DFT results

crystal & symmetry & theory & longitudinal acoustic velocity (vL) [km s⁻¹] & transverse acoustic velocity [km s⁻¹] & ΘD [K] & measured \\
\hline
lime (CaO) & - & RPBE & 7.63 & 4.62 & 621 & longitudinal speed of sound 8.15 km/s (rock salt, polycrystal), transverse speed of sound 4.92 km/s (298 K), Debye temperature 654 K (lime, from elastic constants) \\
tetragonal barium manganese arsenide (BaMn2As2) & I4/mmm & vdW-DF3-opt2 & 4.00 & 2.32 & 275 & Debye temperature 246 K (tetragonal ThCr2Si2-type, calorimetric, low-temperature heat capacity) \\
Mg2Si & Fm-3m & OFR2 & 7.85 & 4.94 & 588 & Debye temperature 450 K \\
B2 thallium monobromide & - & optB88-vdW & 2.29 & 1.19 & 125 & longitudinal speed of sound 2.13 km/s (298 K), transverse speed of sound 1.096 km/s (CsCl type, single crystal, 298 K, Hill average of single-crystal constants, ultrasonic pulse), Debye temperature 114 K (from elastic constants) \\
full-Heusler SnHfNi2 & - & PBE+D3 & 4.55 & 2.17 & 290 & Debye temperature 280 K (Heusler) \\
grossular (Al2Ca3Si3O12) & - & r2SCAN+rVV10 & 9.42 & 5.52 & 836 & longitudinal speed of sound 9.31 km/s (grossular (garnet)), transverse speed of sound 5.43 km/s (grossular (garnet)), Debye temperature 819 K (298 K, from elastic constants) \\
CuFeS2 & I-42d & rVV10 & 5.03 & 2.35 & 298 & longitudinal speed of sound 4.72 km/s (tetragonal chalcopyrite, ceramic, 300 K, ultrasonic 5 MHz transducer), transverse speed of sound 2.536 km/s (tetragonal chalcopyrite, ceramic, 300 K, ultrasonic 5 MHz transducer), Debye temperature 319 K (tetragonal chalcopyrite, ceramic, 300 K, from elastic constants, derived from ultrasonic sound velocities) \\
rhombohedral Bi2Se3 & R-3m & optB86b-vdW & 2.90 & 1.69 & 175 & Debye temperature 182 K (calorimetric, low-temperature specific heat) \\
monoclinic V2NaO4 & C2/c & r2SCAN+U & 6.01 & 3.24 & 382 & - \\
tetragonal thallium gallium ditelluride (TlGaTe2) & I4/mcm & revTPSS & 2.61 & 1.55 & 163 & Debye temperature 155 K (TlSe type) \\
zinc-blende InSb & F-43m & revPBE & 3.35 & 1.91 & 187 & longitudinal speed of sound 3.59 km/s (293 K), transverse speed of sound 1.91 km/s (293 K), Debye temperature 200 K (calorimetric, limit at 0 K) \\
orthorhombic NiLuSi3 & Cmmm & optB88-vdW & 5.88 & 3.47 & 453 & - \\
zinc-blende CdS & F-43m & r2SCAN+D4 & 4.21 & 1.87 & 211 & CdS (P63mc): longitudinal speed of sound 4.25 km/s (single crystal, low temperature, resonant Brillouin scattering), transverse speed of sound 1.76 km/s, Debye temperature 215 K (from elastic constants, low-temperature limit, T = 0) \\
olivine dicobalt silicate & - & r2SCAN+D4 & 7.02 & 3.59 & 547 & longitudinal speed of sound 7.004 km/s (olivine, single crystal, 298 K, Hill average of single-crystal constants, resonance), transverse speed of sound 3.63 km/s (olivine, 298 K, Hill average from measured single-crystal elastic constants, resonance), Debye temperature 551 K (300 K, from elastic constants, derived from measured elastic moduli at T) \\
tetragonal lithium yttrium tetrafluoride & - & rev-vdW-DF2 & 5.66 & 2.88 & 415 & - \\
tetragonal γ-lithium aluminium oxide & - & vdW-DF2 & 8.18 & 4.71 & 700 & LiAlO2 (phase not stated): Debye temperature 676 K (calorimetric, low-temperature heat capacity) \\
SmCrO3 & Pnma & optB88-vdW & 6.55 & 3.55 & 522 & - \\
C15 Bi2Cs & - & LDA & 2.45 & 1.19 & 121 & Debye temperature 123 K (single crystal, calorimetric, low-temperature specific heat) \\
CoPS3 & C2/m & vdW-DF3-opt2 & 4.33 & 2.22 & 253 & - \\
C15 Bi2Rb & - & LDA & 2.55 & 1.19 & 123 & Debye temperature 127 K (single crystal, calorimetric, low-temperature specific heat) \\
hexagonal dipalladium silicide (Pd2Si) & P-62m & rVV10 & 5.03 & 2.25 & 299 & Debye temperature 337 K (calorimetric, low-temperature specific heat) \\
C15 HfV2 & Fd-3m & vdW-DF3-opt2 & 4.02 & 0.609 & 82.1 & Debye temperature 187 K (Laves phase, calorimetric) \\
rock-salt HfN & Fm-3m & LDA & 6.11 & 3.49 & 508 & Debye temperature 291 K (NaCl type, 298 K, diffraction, X-ray Debye-Waller factors) \\
A15 IrNb3 & - & vdW-DF2 & 5.37 & 2.85 & 355 & Debye temperature 377 K (calorimetric, specific heat) \\
spinel CdCr2Se4 & Fd-3m & optB88-vdW & 4.27 & 2.09 & 245 & Debye temperature 360 K (spinel, 90 K) \\
hexagonal Co3LuB2 & P6/mmm & BEEF-vdW & 6.29 & 3.65 & 545 & Debye temperature 476 K (calorimetric, specific heat) \\